formula & space group & case & theory & remark & result & experimental value \\
\hline
monoclinic TaNb2AsO10 & Pm, monoclinic & - & TPSS & - & CBM effective mass 0.77 m₀ & - \\
trigonal lanthanum titanium trioxide (LaTiO3) & P3m1, trigonal & - & SevenNet-l3i5 (machine-learned potential) & - & average volume per atom 13.9 A^3/atom & LaTiO3 (Pm-3m): volume 12.05 Å³/atom (diffraction) \\
molybdenum(IV) telluride (MoTe2) & - & two-dimensional structure, +0.5% biaxial strain in its plane & MS2 & - & calculated energy band gap 1.20 eV & - \\
hexagonal ordered In0.5Ga0.5Se & P63mc, hexagonal & - & r2SCAN+rVV10 & - & lowest zone-center optical phonon frequency (negative if imaginary) 17.64 cm^-1 & - \\
tetragonal cadmium tin oxide CdSnO2 & P4mm, tetragonal & at 2 GPa & HSE06@PBE & - & calculated Eg^dir 1.590 eV & - \\
tetragonal PtGe3Se3Te & P4/mmm, tetragonal & +1% uniaxial strain along [110] & BLYP & doubtful & N(E) within ~0.2 eV of EF 0.225 states/eV per atom & - \\
rhombohedral platinum cobalt selenide PtCoSe2 & R-3m, rhombohedral & - & PET-OMAD-S (machine-learned potential) & - & average volume per atom 17.2 A^3/atom & - \\
tetragonal intermetallic IrRhAl2 & P4/mmm, tetragonal & - & DFT (LDA) & - & heat of formation -1.08 eV/atom & - \\
hexagonal zirconium manganese cobalt telluride Zr12MnCoTe4 & P-62m, hexagonal & - & DFT (LDA) & - & calculated energy band gap 0.00 eV & - \\
monoclinic SnGeSiO6 & P2, monoclinic & - & DFT (LDA) & doubtful: it includes the strain energy of another functional's geometry & heat of formation -2.12 eV/atom & - \\
hexagonal zinc telluride (ZnTe) & P63mc, hexagonal & -1% uniaxial strain along [0001] & r2SCANh & - & calculated energy band gap 2.56 eV & unstrained ZnTe (F-43m): band gap 2.26 eV (bulk) \\
trigonal PtSn3S7Se & P3m1, trigonal & - & DFT-HSE06 & - & calculated Eg^dir 2.008 eV & - \\